Calculated properties

- MgCdZn2O4 (Amm2), under uniaxial strain of +1.6% in the [010] direction: HSE06@PBE calculated smallest direct gap 2.260 eV
- ordered AlAs0.5Sb0.5 (P-4m2), +2% axial strain along [110] at fixed cross-section: PBE (remark: without LO-TO splitting) top optical phonon 343 cm⁻¹
- GaBPSb (Pmm2): MACE-MPA-0 (machine-learned potential) (remark: doubtful: the cell is unstable against strain in DFT) shear modulus (Hill average) 31.35 GPa, Young's modulus (Hill average) 82.94 GPa, Poisson's ratio (Hill average) 0.323, longitudinal speed of sound in a polycrystal 4.830 km/s, transverse speed of sound in a polycrystal 2.470 km/s, elastic Debye temperature 309.6 K
- NiAgPt2 (R-3m): WC (remark: doubtful) density of states within about 0.2 eV of the Fermi level 1.128 states/eV per atom
- NaBaTiBiO6 (F-43m): PBE (remark: doubtful) hole mass (harmonic mean over directions) 1.317 m_e
- Sn2HfTiO6 (P4/mmm): RPBE volume 13.6 Å³ per atom
- β-Ti3Au (Pm-3n), -0.8% biaxial strain in the (001) plane: r2SCAN volume 16.3 Å³ per atom [observed: unstrained Ti3Au (Pm-3n): volume 16.54 Å³/atom (diffraction)]
- Pb4SSeTe2 (P2/m): PET-MAD-S 1.6 (machine-learned potential) volume 31.6 Å³ per atom